Computed values

In experiments on GaS (3-layer polytype, R-3m), the band gap is 2.55 eV (film, room-temperature photoluminescence). According to HSE06+D3(BJ), GaS (space group R-3m) (-1% uniaxial strain along [0001]) has a computed minimum direct energy gap of 2.546 eV.